Calculated properties

Task: estimate the r2SCAN+D4 result for alpha-quartz GeO2.
Answer: E_form -1.80 eV/atom
When it is measured, the formation enthalpy is -550 kJ/mol (298 K, thermochemical tables).

Q: What does DFT-r2SCAN give for Rb2OsO4 (I4/mmm)?
A: The E_form is -1.46 eV/atom.